Simulation summary

| Formula | Space group | System | Theory | Remark | Maximum zone-center phonon frequency (no LO-TO splitting) [cm^-1] | experimental value |
|---|---|---|---|---|---|---|
| Ge3Si | P-6m2 | +1% uniaxial strain along [0001] | PBE | without LO-TO splitting | 434 | - |
| Ga<sub>2</sub>CS | No. 160 | - | MS2 | without LO-TO splitting | 633 | - |
| wurtzite HgSe | - | cell parameters taken from CdSe | PBE | without LO-TO splitting | 172 | unstrained HgSe (F-43m): highest zone-centre phonon = 132 cm⁻¹ (far-infrared reflectivity) |
| CuAu-ordered Ga<sub>0.5</sub>Al<sub>0.5</sub>As | No. 115 | uniaxially strained by +2% along [001], zero transverse strain | LDA | without LO-TO splitting | 367 | - |
| hcp Pd | P63/mmc | - | GFN1-xTB (tight binding) | without LO-TO splitting | 181 | - |
| ScYN<sub>2</sub> (scandium yttrium nitride) | No. 12 | - | SevenNet-l3i5 (machine-learned potential) | without LO-TO splitting | 592 | - |
| ordered Mg<sub>0.25</sub>Cd<sub>0.75</sub>S<sub>0.5</sub>Te<sub>0.5</sub> | No. 156 | cell parameters taken from MgZn<sub>3</sub>S<sub>2</sub>Te<sub>2</sub> | PBE | without LO-TO splitting | 393 | - |
| ordered CdS<sub>0.5</sub>Se<sub>0.5</sub> | No. 156 | (0001) in-plane biaxial strain of +2.25% | PBEsol | without LO-TO splitting | 255 | - |
| CuAu-I ordered In<sub>0.5</sub>Ga<sub>0.5</sub>As | No. 115 | - | rSCAN | without LO-TO splitting | 248 | - |
| chalcopyrite CuGaSe<sub>2</sub> | - | (001) in-plane biaxial strain of -0.8% | PET-OMAD-S (machine-learned potential) | without LO-TO splitting | 242 | unstrained CuGaSe2 (I-42d): highest zone-centre phonon = 257 cm⁻¹ (polarised infrared reflectivity) |
| ordered Si<sub>0.5</sub>Ge<sub>0.5</sub> | No. 51 | +2.4% equibiaxial strain in (100), other strain components zero | MACE-MPA-0 (machine-learned potential) | without LO-TO splitting | 386 | Si0.5Ge0.5 (diamond-type random alloy, Fd-3m): highest zone-centre phonon = 490 cm⁻¹ (film, 300 K, Raman scattering) |
| LiF<sub>2</sub>H | No. 166 | (0001) in-plane biaxial strain of +1% | PBE | without LO-TO splitting | 1622 | - |
| wurtzite GaN | - | - | PBEsol | without LO-TO splitting | 678 | highest zone-centre phonon = 692 cm⁻¹ (300 K, inelastic x-ray scattering) |
| Pb<sub>2</sub>TiSnO<sub>6</sub> (lead titanium tin oxide) | No. 123 | - | PBEsol | without LO-TO splitting | 773 | - |
| Ti-Cu-Al compound TiCuAl<sub>2</sub> | No. 160 | - | PET-OMat-S (machine-learned potential) | without LO-TO splitting | 334 | - |
| HfVN<sub>2</sub> (hafnium vanadium nitride) | No. 187 | (0001) in-plane biaxial strain of +1.2% | PBEsol | without LO-TO splitting | 662 | - |
| B1 HfN | - | - | PBEsol | without LO-TO splitting | 511 | - |
| Ge<sub>2</sub>SbGaTe<sub>5</sub> | No. 156 | - | LDA | without LO-TO splitting | 175 | - |
| ordered Cd<sub>0.5</sub>Zn<sub>0.5</sub>Te | No. 160 | - | vdW-DF-C09 | without LO-TO splitting | 178 | - |
| CdAs2 | I4122 | +3% biaxial strain in the (001) plane, other dimensions held | PW91 | without LO-TO splitting | 245 | - |
| layered perovskite Li<sub>2</sub>SrTa<sub>2</sub>O<sub>7</sub> | No. 139 | - | PBEsol | without LO-TO splitting | 776 | - |
| RuNi | P4/mmm | +4.5% shear strain between [001] and [100] | PET-OMAD-S (machine-learned potential) | without LO-TO splitting | 267 | - |
| YInH6O6 | P-6 | - | PBEsol | without LO-TO splitting | 3637 | - |
| rock-salt YSe | Fm-3m | - | PBEsol | without LO-TO splitting | 213 | - |
| Hf2TiMoO8 | P2/m, monoclinic | - | SevenNet-l3i5 (machine-learned potential) | without LO-TO splitting | 744 | - |
| MgSb<sub>2</sub>O<sub>6</sub> | No. 136 | (001) in-plane biaxial strain of -1.5% | PBE | without LO-TO splitting | 772 | - |
| NbSe<sub>2</sub> (niobium selenide) | - | 2D sheet, ε<sub>biax</sub> = +1.5% in plane | MACE-MPA-0 (machine-learned potential) | without LO-TO splitting | 287 | - |
| Al2NP | P3m1 | +1% biaxial strain in the (0001) plane | PET-MAD-S 1.6 (machine-learned potential) | without LO-TO splitting | 663 | - |
| ZnSiO3 | C2/m | +3% uniaxial strain along [010], other dimensions held | PBE | without LO-TO splitting | 860 | - |
| Au2In | P63/mmc | - | PBE | without LO-TO splitting | 139 | - |
| CuSc<sub>2</sub>PbO<sub>6</sub> (copper scandium lead oxide) | No. 187 | - | MACE-MPA-0 (machine-learned potential) | without LO-TO splitting | 629 | - |
| AgCrSe<sub>2</sub> (silver chromium selenide) | No. 160 | (0001) in-plane biaxial strain of -0.5% | CHGNet 0.3.0 (machine-learned potential) | without LO-TO splitting | 191 | unstrained AgCrSe2 (R3m): highest zone-centre phonon = 263.7 cm⁻¹ (single crystal, in the basal plane, 14 K, infrared reflectivity) |